Computed values

formula; symmetry; system; experimental value; theory; remark; result
MgHgZnSe3; P63mc; at 6 GPa; -; TASK; -; hole mass (harmonic mean over directions) 0.491 m_e
HfTaCSi; R3m; -; -; LDA; -; "density of states within about 0.2 eV of the Fermi level 0.573 states/eV per atom; mean Fermi velocity 4.351 10⁵ m/s"
TaHf7N4; P3m1; -; -; HSE12s; -; volume 15.2 Å³ per atom
Rh3Co5; I-4m2; -; -; PBEsol; -; "density of states within about 0.2 eV of the Fermi level 1.502 states/eV per atom; spin polarisation near the Fermi level -24.12 %; largest spin moment on one atom 1.617 μB"
PbO2; Pnma; +2% uniaxial strain along [010]; -; r2SCAN; -; "longest distance from Pb to its first shell of neighbours 2.343 Å; mean transverse strain -0.682 %"
AgAlS2; P3m1; +1% axial strain along [11-20] at fixed cross-section; -; r2SCAN; -; "energy relative to the unstrained cell 0.714 meV/atom; uniaxial stress, positive in tension 1.338 GPa"
A-La2O3; -; +2% axial strain along [11-20] at fixed cross-section; -; BLYP; doubtful; mean electron effective mass 1.43 electron masses
HfSiO4; Cmmm; biaxially strained by -2.4% in the (010) plane; unstrained HfSiO4 (I41/amd): volume = 10.73 Å³/atom (diffraction); MACE-MPA-0 (machine-learned potential); -; volume 9.7 Å³ per atom
orthorhombic-I ZrO2; Pbca; biaxially strained by -1.6% in the (001) plane; unstrained ZrO2 (P21/c): band gap = 5.5 eV; GW (G₀W₀@HSE06); -; calculated band gap 5.92 eV
AgScInAl; Pmmm; [010] axis strained uniaxially by +0.75%; -; LDA; -; "density of states within about 0.2 eV of the Fermi level 0.549 states/eV per atom; mean Fermi velocity 5.948 10⁵ m/s"
Li2CrBr4; C2/m; biaxially strained by -0.8% in the (010) plane; -; HSE06; -; "longest distance from Li to its first shell of neighbours 2.876 Å; strain normal to the (010) plane 0.571 %"
LaFe2AlO6; P4/mmm; -; -; optPBE-vdW; -; "density of states within about 0.2 eV of the Fermi level 0.453 states/eV per atom; spin polarisation near the Fermi level -40.61 %; largest spin moment on one atom 2.491 μB"
Zn2SiO4-V; -; biaxially strained by -3.6% in the (100) plane; -; PET-MAD-S 1.6 (machine-learned potential); -; "energy relative to the unstrained cell 26.06 meV/atom; mean in-plane stress, positive in tension -12.29 GPa"
CoCuO4; I41md; at 4 GPa; -; HSE06; -; volume 8.7 Å³ per atom
Ni4SnSi3; Cmm2; -; -; HSE06; -; density of states within about 0.2 eV of the Fermi level 0.227 states/eV per atom
Ca2Ni3CuSnSi; P3m1; -; -; r2SCAN; -; "density of states within about 0.2 eV of the Fermi level 0.508 states/eV per atom; shear modulus (Hill average) 36.88 GPa; Young's modulus (Hill average) 94.62 GPa; elastic constant C11 186.1 GPa; elastic constant C12 74.39 GPa; elastic constant C13 21.94 GPa"
MnIrP; P-62m; -; -; HSE06; -; net magnetic moment 1.42 μB per atom
Y2C electride; R-3m; +3.6% shear strain between [0001] and [11-20]; unstrained Y2C (R-3m): band gap = 0 eV (metallic, no gap); AM05; -; calculated band gap 0.00 eV
TiCo; Pm-3m; biaxially strained by +1% in the (110) plane; -; BEEF-vdW; -; net magnetic moment 0.45 μB per atom
CaIn2CdCl6; R3; -; -; MS2; -; calculated band gap 3.66 eV
Mg2Zn2S3Te; R3m; in the unit cell of Mg2Cd2S3Te; -; MACE-MPA-0+D3(BJ) (machine-learned potential); -; "elastic constant C44 15.97 GPa; Poisson's ratio (Hill average) 0.228; longitudinal speed of sound in a polycrystal 4.066 km/s; transverse speed of sound in a polycrystal 2.413 km/s; elastic Debye temperature 267.1 K"
Cu2ZrTe3; P21/m; -; -; LDA; doubtful: it includes the strain energy of another functional's geometry; formation energy -0.47 eV per atom
Kr; Fm-3m; at 4.5 GPa; Kr (solid, Fm-3m) at ambient pressure: band gap = 11.7 eV; HSE06+D3; -; calculated smallest direct gap 9.051 eV
RaAs2O6; P-31m; -; -; HSE06; -; calculated smallest direct gap 5.520 eV
HfZr2TiN2; Amm2; -; -; PBEsol; -; formation energy -1.40 eV per atom
MgRh4Ga3; Cmmm; -; -; vdW-DF2; -; density of states within about 0.2 eV of the Fermi level 0.180 states/eV per atom
AlB2-type TaB2; -; [0001] axis strained uniaxially by -0.5%; unstrained TaB2 (P6/mmm): volume = 8.98 Å³/atom (diffraction); PET-OMat-S (machine-learned potential); -; volume 9.2 Å³ per atom
HfSi4C4Sn; Cm; biaxially strained by +1.5% in the (001) plane; -; GAM; -; calculated band gap 0.00 eV
C6H12N2PdS4; P-1; at 6 GPa; -; r2SCAN+D3(BJ); -; hole mass (harmonic mean over directions) 1.915 m_e
Hf2RuGe2; P4/mbm; -; -; PBEsol; -; "elastic constant C33 250.8 GPa; elastic constant C44 108.1 GPa; Poisson's ratio (Hill average) 0.297; longitudinal speed of sound in a polycrystal 4.903 km/s; transverse speed of sound in a polycrystal 2.632 km/s; elastic Debye temperature 342.1 K"
PtCo2Cu2Al5; C2/m; -; -; MACE-MPA-0 (machine-learned potential); -; bulk modulus 142 GPa
CaTeF6; C2/m; -; -; PBEsol; doubtful; hole mass (harmonic mean over directions) 1.366 m_e